Calculated properties

crystal, symmetry, system, lab value, method, remark, result
cubic perovskite BaMoO3, -, "+2% biaxial strain in the (110) plane, other dimensions held", -, vdW-DF-C09, "doubtful: the k-mesh, or the interpolation on it, may be too coarse", density of states within about 0.2 eV of the Fermi energy 0.402 states/eV per atom
ordered Ge0.8Sn0.2, "C2/m, monoclinic", -, -, GGA-PBE, -, ρ 5.178 g/cm^3; mean nearest-neighbor separation 2.528 Å; lattice parameter a 21.81 Å; b 4.200 Å; cell length c 5.954 Å; lattice parameter β (conventional cell) 105.7 deg
ordered MgS0.5Se0.5, "P4/mmm, tetragonal", "+1.5% uniaxial strain along [110], other dimensions held", -, GGA-PBE, -, lowest optical-branch frequency at the BZ center (negative for an imaginary mode) 93.37 cm-1
lead mercury selenide (PbHgSe2), "P3m1, trigonal", -, -, rVV10, -, lattice parameter a 4.441 Å; cell length c 8.272 Å; ρ 6.648 g/cm^3; mean nearest-neighbor separation 2.783 Å
ordered Cd0.5Hg0.5O, "P4/mmm, tetragonal", -, -, LDA (VWN), -, density of states within about 0.2 eV of the Fermi energy 0.171 states/eV per atom; average Fermi velocity 3.678 10⁵ m/s
calcium cadmium copper oxide (Ca3CdCu2O6), "P2/m, monoclinic", -, -, SevenNet-0 (machine-learned potential), -, formation energy -1.77 eV atom⁻¹
strontium lead titanium oxide (Sr2PbTiO6), "I4/m, tetragonal", -, -, MACE-MPA-0+D3(BJ) (machine-learned potential), -, volume per atom 13.4 Å³/atom
ordered Hf0.5Ti0.5O2, "P2/c, monoclinic", +1.6% biaxial strain in the (001) plane, -, GGA-PBE, -, volume per atom 11.6 Å³/atom
ordered Mg0.5Hg0.5Se0.5Te0.5, "P3m1, trigonal", -, -, WC, -, volume per atom 30.5 Å³/atom
TaNb2SbO10, "Pm, monoclinic", -, -, HSE, -, calculated band-gap energy 2.97 eV
ordered Sn0.25Ge0.75, "P3m1, trigonal", -0.8% biaxial strain in the (0001) plane, -, PET-OMat-S (machine-learned potential), -, volume per atom 26.7 Å³/atom
InBSb2, "P3m1, trigonal", -, -, GGA-PBEsol, -, formation energy 0.36 eV atom⁻¹
baddeleyite titania, -, -1.5% biaxial strain in the (010) plane, unstrained TiO2 (P21/c): volume 8.68 Å³/atom (diffraction), PET-OMat-S (machine-learned potential), -, volume per atom 9.8 Å³/atom
V-Mn-Sn compound V3Mn3Sn2, "P-6m2, hexagonal", -, -, PET-OMat-S (machine-learned potential), -, B_0 105 GPa
SnPb3SSe2Te, "Fmm2, orthorhombic", -, -, PET-OMat-S (machine-learned potential), -, formation energy -0.47 eV atom⁻¹
AlGa, P4/mmm, at 8 GPa, -, r²SCAN, -, average Fermi velocity 16.18 10⁵ m/s